DFT results

theta-TaN
functional: PBEsol
V/N: 11 Å³ per atom
measured: volume = 10.78 Å³/atom (diffraction)

PtSi (Pnma), external pressure of 12 GPa
functional: r2SCAN
V/N: 14 Å³ per atom
measured: PtSi (Pnma) at ambient pressure: volume = 14.95 Å³/atom (diffraction)

rock-salt LaAs (Fm-3m)
functional: PBE+D3(BJ)
V/N: 29 Å³ per atom
measured: volume = 28.72 Å³/atom (diffraction)

LiF (F-43m)
functional: PBE
V/N: 10 Å³ per atom
measured: LiF (Fm-3m): volume = 8.17 Å³/atom (diffraction)

Pt3Zn3Sn2 (Pm)
functional: PBE
V/N: 19 Å³ per atom

IrRhNiAl₃ (P4mm)
functional: LDA
V/N: 13 Å³ per atom

Pb2CGe (Pmn21)
functional: LDA
V/N: 23 Å³ per atom

HfTiSe2Te2 (P3m1), -0.5% biaxial strain in the (0001) plane
functional: rev-vdW-DF2
V/N: 26 Å³ per atom

HfTiSiGe (Pmm2)
functional: MACE-MPA-0 (machine-learned potential)
remark: doubtful
V/N: 17 Å³ per atom

GeSi₂N₄ (P2₁/m), external pressure of 5 GPa
functional: PET-OMAD-S (machine-learned potential)
V/N: 11 Å³ per atom

AlCu (Pm-3m)
functional: EAM (force field)
V/N: 14 Å³ per atom
measured: AlCu (C2/m): volume = 14.03 Å³/atom (diffraction)

Cu2NiO3 (P42/mmc), +1.2% uniaxial strain along [110]
functional: PBE
V/N: 11 Å³ per atom

KAgCl₂ (P4/mmm)
functional: vdW-DF
V/N: 28 Å³ per atom

WSTe (R3m)
functional: PBE+D3(BJ)
V/N: 21 Å³ per atom

Si3CGe2 (P3m1), -0.5% biaxial strain in the (10-10) plane
functional: GFN1-xTB (tight binding)
V/N: 20 Å³ per atom

Sr₂ZrRuO₆ (Pmna)
functional: PBE
V/N: 13 Å³ per atom

LaTaO₂Te₂ (R-3m)
functional: PBEsol
V/N: 20 Å³ per atom

OsRuAs₄ (P2/m), +1.5% axial strain in the [001] direction
functional: PBE
V/N: 17 Å³ per atom

orthorhombic Cu₂GeSe₃, (001) biaxial strain, ε = -1%
functional: PBE
V/N: 22 Å³ per atom
measured: unstrained Cu2GeSe3 (Cc): volume = 21.48 Å³/atom (293 K, diffraction)

brucite (MgH₂O₂)
functional: PBE+D3(BJ)
V/N: 8 Å³ per atom
measured: volume = 8.20 Å³/atom (diffraction)

HgMg₃S₂Te₂ (P3m1)
functional: PET-OMat-S (machine-learned potential)
V/N: 29 Å³ per atom

PtNi₃Si₄ (R3)
functional: PBE
V/N: 12 Å³ per atom

ordered Mg₀.₅Zn₀.₅Te (R3m)
functional: LDA
V/N: 29 Å³ per atom

ZrSiGe2 (R3m)
functional: LDA
V/N: 24 Å³ per atom